{"formula": "ZrVB4", "sg": "Immm", "case": "on the lattice of TaVB4", "xc": "HSE06", "DOS within ~0.2 eV of E_F [states/eV per atom]": 0.253}
{"formula": "CuIrSc2", "sg": "Fm-3m", "xc": "HSE06", "DOS within ~0.2 eV of E_F [states/eV per atom]": 0.433, "mean Fermi velocity ⟨v_F⟩ [10⁵ m/s]": 5.908}
{"formula": "Al4CuW", "sg": "P4/mmm", "xc": "r²SCAN", "DOS within ~0.2 eV of E_F [states/eV per atom]": 0.409, "direction-averaged Drude plasma frequency [eV]": 4.415, "unscreened plasma energy in the basal plane [eV]": 4.335, "c-axis Drude plasma frequency [eV]": 4.570, "product of resistivity and electron mean free path, averaged over directions [10⁻¹⁶ Ω m²]": 16.02, "basal-plane resistivity scaling figure of merit (ρ_0λ) [10⁻¹⁶ Ω m²]": 16.19}
{"formula": "SrCoF6", "sg": "R-3m", "case": "+1.5% uniaxial strain along [1-100]", "xc": "PBEsol", "DOS within ~0.2 eV of E_F [states/eV per atom]": 0.778, "DOS spin polarization near E_F [%]": -99.97, "highest spin moment of any atom [μB]": 0.735}
{"formula": "Pd5Mg", "sg": "Cmmm", "case": "at p = 4.5 GPa", "xc": "HSE06", "DOS within ~0.2 eV of E_F [states/eV per atom]": 0.581}
{"formula": "SrLaZr2O6", "sg": "I-42m", "xc": "HSE06", "DOS within ~0.2 eV of E_F [states/eV per atom]": 0.266}
{"formula": "Ga4PBi3", "sg": "R3m", "xc": "r²SCAN", "DOS within ~0.2 eV of E_F [states/eV per atom]": 0.087}
{"formula": "Ga2Hf5C3", "sg": "R-3m", "xc": "r²SCAN", "DOS within ~0.2 eV of E_F [states/eV per atom]": 0.218}
{"formula": "NiAuSb", "sg": "F-43m", "xc": "HSE06", "DOS within ~0.2 eV of E_F [states/eV per atom]": 0.395, "mean Fermi velocity ⟨v_F⟩ [10⁵ m/s]": 10.34, "arithmetic mean of the Voigt and Reuss shear moduli [GPa]": 18.72, "Hill-averaged Young's modulus [GPa]": 53.45, "elastic stiffness constant C11 [GPa]": 149.6, "elastic stiffness constant C12 [GPa]": 109.3}
{"formula": "SnGe3", "sg": "P-4m2", "case": "ε_biax = +0.5% in the (001) plane", "xc": "r²SCAN", "DOS within ~0.2 eV of E_F [states/eV per atom]": 0.035, "strain energy [meV per atom]": 0.346, "⟨σ_∥⟩ (tension positive) [GPa]": 0.536}
{"formula": "CuIrNb2", "sg": "P4/mmm", "case": "at the lattice parameters of Nb2IrPd", "xc": "PBEsol", "DOS within ~0.2 eV of E_F [states/eV per atom]": 0.911, "mean Fermi velocity ⟨v_F⟩ [10⁵ m/s]": 4.388, "direction-averaged Drude plasma frequency [eV]": 6.276, "unscreened plasma energy in the basal plane [eV]": 6.794, "c-axis Drude plasma frequency [eV]": 5.086, "product of resistivity and electron mean free path, averaged over directions [10⁻¹⁶ Ω m²]": 6.774}
{"formula": "WTiC2", "sg": "R3m", "xc": "WC", "DOS within ~0.2 eV of E_F [states/eV per atom]": 0.067}
{"formula": "La2NiC2", "sg": "I4/mmm", "xc": "TM", "DOS within ~0.2 eV of E_F [states/eV per atom]": 1.018}
{"formula": "ScLaRu2Sn2", "sg": "P4mm", "xc": "r²SCAN+SOC", "DOS within ~0.2 eV of E_F [states/eV per atom]": 0.543}
{"formula": "PdNb2", "sg": "Fmmm", "case": "ε_biax = +1% in the (100) plane, all other strains zero", "xc": "OFR2", "DOS within ~0.2 eV of E_F [states/eV per atom]": 0.729, "mean Fermi velocity ⟨v_F⟩ [10⁵ m/s]": 4.987, "strain energy [meV per atom]": 3.835, "⟨σ_∥⟩ (tension positive) [GPa]": 4.049}
{"formula": "AgF2", "sg": "P2_1/c", "case": "ε_biax = +0.5% in the (001) plane", "xc": "HSE06", "DOS within ~0.2 eV of E_F [states/eV per atom]": 0.398, "strain energy [meV per atom]": 0.079, "⟨σ_∥⟩ (tension positive) [GPa]": 0.126}
{"formula": "PtAgIrNb", "sg": "Pmmm", "xc": "HSE06", "DOS within ~0.2 eV of E_F [states/eV per atom]": 0.767, "mean Fermi velocity ⟨v_F⟩ [10⁵ m/s]": 3.735}
{"formula": "FeO", "sg": "P4_2/mmc", "case": "at the lattice parameters of CuO", "xc": "MS-B86bl", "DOS within ~0.2 eV of E_F [states/eV per atom]": 1.039, "mean Fermi velocity ⟨v_F⟩ [10⁵ m/s]": 1.749, "DOS spin polarization near E_F [%]": -45.74, "highest spin moment of any atom [μB]": 3.017, "observed": "FeO (Fm-3m): ordered moment = 4.03 μB (for Fe, for the composition Fe₀.₉₉O, at 8 K, by neutron diffraction, on a powder)"}
{"formula": "BaPdSn2", "sg": "R-3m", "xc": "LDA", "DOS within ~0.2 eV of E_F [states/eV per atom]": 0.371, "mean Fermi velocity ⟨v_F⟩ [10⁵ m/s]": 6.525}
{"formula": "Mg2Sc2Cu3Zn", "sg": "P-4m2", "case": "on the lattice of Mg2Sc2Au3Zn", "xc": "PBEsol", "DOS within ~0.2 eV of E_F [states/eV per atom]": 0.694}
{"formula": "GaAuYMg", "sg": "F-43m", "case": "uniaxial [110] strain of +2%", "xc": "LDA", "remark": "doubtful", "DOS within ~0.2 eV of E_F [states/eV per atom]": 0.330, "mean Fermi velocity ⟨v_F⟩ [10⁵ m/s]": 8.250}
{"formula": "CuAgLi", "sg": "Imm2", "case": "at the lattice parameters of AuAgCu", "xc": "HSE06", "DOS within ~0.2 eV of E_F [states/eV per atom]": 0.243}
{"formula": "CuAl2-type Ta2Ni", "sg": "I4/mcm", "case": "-3% biaxial strain in the (001) plane", "xc": "r²SCAN", "DOS within ~0.2 eV of E_F [states/eV per atom]": 0.973, "strain energy [meV per atom]": 42.88, "⟨σ_∥⟩ (tension positive) [GPa]": -14.89}
{"formula": "Ag3TaTi4", "sg": "P4/mmm", "xc": "AM05", "DOS within ~0.2 eV of E_F [states/eV per atom]": 1.191}